{"formula": "tetragonal LaBi2O4Cl", "sg": "P4/mmm, No. 123", "experiment": "LaBi2O4Cl (P21/c): band gap = 2.79 eV (powder, optical absorption edge)", "xc": "LAK", "calculated widest band gap in the vicinity of the Fermi level [eV]": 1.872, "calculated energy gap between occupied and unoccupied states [eV]": 1.872}
{"formula": "tetragonal Hf3ZrO8", "sg": "I-42m, No. 121", "case": "neutral Hf on the Zr site, 48-atom simulation cell", "xc": "PBE0", "calculated widest band gap in the vicinity of the Fermi level [eV]": 6.955, "calculated energy gap between occupied and unoccupied states [eV]": 6.955}
{"formula": "ScTeCl", "case": "Si atom occupying a Sc lattice site in a sheet, biaxial strain ε∥ = +1%, Si doping level 25%", "xc": "DFT-HSE06", "remark": "doubtful: the run may have ended in a false, metastable or unconverged electronic or spin state", "calculated widest band gap in the vicinity of the Fermi level [eV]": 0.287, "calculated energy gap between occupied and unoccupied states [eV]": 0.000, "total spin moment per cell [μ_B]": 0.500, "largest on-site spin moment [μ_B]": 0.131}
{"formula": "triclinic Si", "sg": "P-1, No. 2", "case": "neutral single vacancy (site 3 of 4), 32-atom simulation cell", "experiment": "undoped Si (crystalline, Fd-3m): band gap = 1.1 eV", "xc": "DFT-HSE06", "calculated widest band gap in the vicinity of the Fermi level [eV]": 0.647, "calculated energy gap between occupied and unoccupied states [eV]": 0.647}
{"formula": "rhombohedral GaS", "sg": "R-3m, No. 166", "case": "neutral F interstitial, 64-atom supercell at +2.4% (0001) epitaxial strain", "experiment": "GaS (3-layer polytype, R-3m): band gap = 2.55 eV (film, room-temperature photoluminescence)", "xc": "DFT (LDA)", "calculated widest band gap in the vicinity of the Fermi level [eV]": 0.487, "calculated energy gap between occupied and unoccupied states [eV]": 0.000}
{"formula": "orthorhombic CdP2", "case": "neutral Li interstitial, 24-atom simulation cell", "experiment": "undoped CdP2 (phase not stated): band gap = 1.93 eV (approximate)", "xc": "DFT-PBEsol", "remark": "doubtful: the k-points may have missed a band edge, or a crossing of bands", "calculated widest band gap in the vicinity of the Fermi level [eV]": 1.306, "calculated energy gap between occupied and unoccupied states [eV]": 0.000}
{"formula": "trigonal Sn2S3Se", "sg": "P3m1, No. 156", "case": "neutral vacant S site (site 5 of 6), 36-atom simulation cell", "xc": "PBE+D3(BJ)", "calculated widest band gap in the vicinity of the Fermi level [eV]": 0.370, "calculated energy gap between occupied and unoccupied states [eV]": 0.370}
{"formula": "trigonal ScGe2SbTe5", "sg": "P3m1, No. 156", "xc": "DFT-r2SCAN", "calculated widest band gap in the vicinity of the Fermi level [eV]": 0.365, "calculated energy gap between occupied and unoccupied states [eV]": 0.365}
{"formula": "Pb5S4Se", "sg": "C2/m", "case": "neutral Li interstitial, 30-atom cell", "xc": "revTPSS", "calculated widest band gap in the vicinity of the Fermi level [eV]": 0.249, "calculated energy gap between occupied and unoccupied states [eV]": 0.000}
{"formula": "trigonal InGa3Se2S2", "sg": "P3m1, No. 156", "case": "neutral vacant Se site (site 1 of 2), 32-atom simulation cell", "xc": "HSE06@PBE", "calculated widest band gap in the vicinity of the Fermi level [eV]": 0.666, "calculated energy gap between occupied and unoccupied states [eV]": 0.666}
{"formula": "trigonal Zn2SeS", "sg": "P3m1, No. 156", "xc": "HSE06@PBE", "calculated widest band gap in the vicinity of the Fermi level [eV]": 2.537, "calculated energy gap between occupied and unoccupied states [eV]": 2.537}
{"formula": "orthorhombic Ag8SnSe6", "case": "Co atom occupying an Ag lattice site (site 3 of 5), 1 out of 16", "experiment": "undoped Ag8SnSe6 (Pmn21): band gap = 0.82 eV", "xc": "PBE0", "remark": "doubtful: the moment doesn't fit the electron count, so bands are partly filled on this k-mesh", "calculated widest band gap in the vicinity of the Fermi level [eV]": 0.701, "calculated energy gap between occupied and unoccupied states [eV]": 0.000, "total spin moment per cell [μ_B]": 2.5, "largest on-site spin moment [μ_B]": 2.343}